DFT results

SnGeO2 [#36], at a pressure of 3 GPa by rev-vdW-DF2 -> orientationally averaged effective hole mass (harmonic average) 1.050 m_0
β-lead dioxide, -1% strain applied along the [001] axis by SevenNet-l3i5 (machine-learned potential) (remark: without LO-TO splitting) -> highest Γ-point phonon frequency 560 cm^-1 [experimental value: unstrained PbO2 (P42/mnm): highest zone-centre phonon 653 cm⁻¹ (Raman)]
Si4GeSn3 [#8] by r²SCAN -> atomic volume 25.5 A^3/atom
HfW2MoN4 [#187], +1% strain applied along the [0001] axis by GGA-PBEsol -> atomic volume 10.4 A^3/atom